Simulation summary

## TaVO5 in P21/m
hybrid DFT (HSE06) results
calculated minimum vertical band gap: 3.267 eV

## MgSiSb2 in Pna21, (010) surface, 13.5 Å film
DFT (PBE) results
calculated minimum vertical band gap: 1.015 eV

## GaTlGe<sub>2</sub>Te<sub>2</sub> in R3m, 2D form, 1 ML
hybrid DFT (HSE06) results
calculated minimum vertical band gap: 0.355 eV

## Ge<sub>5</sub>STe<sub>4</sub> in Cm, (010) face, 8.1 Å thin film
hybrid DFT (HSE06) results
remark: doubtful
calculated minimum vertical band gap: 1.099 eV

## lithium arsenide in Pm-3m, (111) face, 6.8 Å thin film
DFT (r2SCAN) results
remark: doubtful: the gap is so narrow that the bands may be crossed or inverted
calculated minimum vertical band gap: 0.431 eV

## copper(I) iodide in P3m1, 2D form, 1 ML
hybrid DFT (HSE06) results
calculated minimum vertical band gap: 3.305 eV
expt.: bulk CuI (sphalerite, F-43m): band gap = 2.95 eV (298 K, direct)

## AlAgSSe in Cc, (010) face, 4.2 Å thin film
PBE0@PBE results
calculated minimum vertical band gap: 4.725 eV

## H2P2ZrO6 in P-3m1, sheet, 1 layer
DFT (LDA) results
calculated minimum vertical band gap: 4.244 eV

## Al$_{2}$InGaO$_{6}$ (aluminum indium gallium oxide) in P$\bar{3}$m1, #164, (10$\bar{1}$0) facet, film 10.9 angstroms in thickness
DFT (LDA) results
calculated minimum vertical band gap: 1.740 eV

## HfPtS4 in P2/m, sheet, 2 layers
hybrid DFT (HSE06) results
remark: doubtful: the cells may differ in a second way, such as a distortion that only some of them made, so their differences needn't come from the stated change
calculated minimum vertical band gap: 2.057 eV

## barium sulfide in P6<sub>3</sub>/mmc, (11-20) face, 4.4 Å thin film
DFT (PBE) results
calculated minimum vertical band gap: 2.384 eV
expt.: bulk BaS (NaCl structure, Fm-3m): smallest direct gap = 3.94 eV (2 K, at X)

## BiSbTe<sub>3</sub> in R3m, 2D form, 2 layers thick
PBE+D3(BJ) results
calculated minimum vertical band gap: 0.490 eV

## GaInSSe in R3m, 2D form, 2 layers thick
r2SCAN+D3(BJ) results
calculated minimum vertical band gap: 1.591 eV

## LiSbSe<sub>2</sub> in Cm, (010) face, 5.6 Å thin film
DFT (PBE) results
calculated minimum vertical band gap: 0.234 eV

## rutile-type zirconia
hybrid DFT (HSE06) results
calculated minimum vertical band gap: 5.295 eV
expt.: ZrO2 (monoclinic, P21/c): smallest direct gap = 5.3 eV (electron energy loss spectroscopy)

## cadmium chloride in R-3m, 2D form, 3 layers thick
HSE06@PBE results
calculated minimum vertical band gap: 4.944 eV
expt.: bulk CdCl2 (R-3m): band gap = 6.4 eV (single crystal, near-normal-incidence reflectance)

## MgTe, (001) film, about 12 Å thick
r2SCAN+SOC results
calculated minimum vertical band gap: 1.341 eV

## aluminum monoxycarbide in P-6m2, (11-20) face, 5.2 Å thin film
HSE06@PBE results
calculated minimum vertical band gap: 3.376 eV

## Sn<sub>2</sub>Ge<sub>3</sub>S<sub>2</sub>Te<sub>3</sub> in Cm
DFT (PBEsol) results
calculated minimum vertical band gap: 0.219 eV

## AlN in Fm-3m, (001) surface, 18.2 Å film
DFT (LDA) results
calculated minimum vertical band gap: 3.451 eV
expt.: AlN (F-43m): smallest direct gap = 5.93 eV (film, spectroscopic ellipsometry)

## InGaAlAs3 in Imm2
HSE06@PBE results
calculated minimum vertical band gap: 1.247 eV

## GeSi<sub>4</sub> in C2/m, (001) face, 8.3 Å thick hydrogen-passivated film
HSE06@PBE results
calculated minimum vertical band gap: 2.276 eV

## MgAl2H8 in P-3m1
PBE+D3(BJ) results
calculated minimum vertical band gap: 4.926 eV

## antifluorite lithium oxide, (111) face, 13.4 Å thin film
HSE06@PBE results
calculated minimum vertical band gap: 4.322 eV

## ZnCdS<sub>2</sub> in R3m
GLLB-SC results
calculated minimum vertical band gap: 2.489 eV

## In<sub>2</sub>AsSb in P3m1, (11-20) face, 4.4 Å thin film
RPBE results
calculated minimum vertical band gap: 1.582 eV
expt.: InAs0.50Sb0.50 (alloy, zinc blende, F-43m): band gap = 0.11 eV (film, 5 K, magneto-infrared transmission)

## cesium hexafluorozirconate in P-3m1, (10-10) face, 21.4 Å thin film
HSE06@PBE results
calculated minimum vertical band gap: 8.514 eV

## ZrHfSSe<sub>3</sub> in Pm
HSE06@PBE results
calculated minimum vertical band gap: 1.312 eV

## Ga<sub>2</sub>InN<sub>3</sub> in Cmc2<sub>1</sub>
HSE06@PBE results
calculated minimum vertical band gap: 2.159 eV

## AlInSb<sub>2</sub> in R3m, (11-20) face, 9.1 Å thin film
HSE06@PBE results
calculated minimum vertical band gap: 1.484 eV

## rocksalt lead telluride in Fm-3m, (001) face, 13.1 Å thin film
DFT (PBEsol) results
calculated minimum vertical band gap: 0.892 eV
expt.: bulk PbTe (rocksalt, Fm-3m): smallest direct gap = 0.32 eV (300 K, direct)

## Sn<sub>3</sub>Te<sub>2</sub> in P2<sub>1</sub>/m, (010) face, 4.0 Å thin film
DFT (PBEsol) results
calculated minimum vertical band gap: 0.265 eV